Task: estimate the DFT (PBEsol) result for tetragonal PdPb₂ (space group I4/mcm, no. 140).
Answer: average volume per atom 23 A^3/atom
When it is measured, the volume is 22.95 Å³/atom (diffraction).

Q: What does PET-OMAD-S (machine-learned potential) give for Zn6Te4SSe (space group P-4m2)?
A: The average volume per atom is 25 A^3/atom.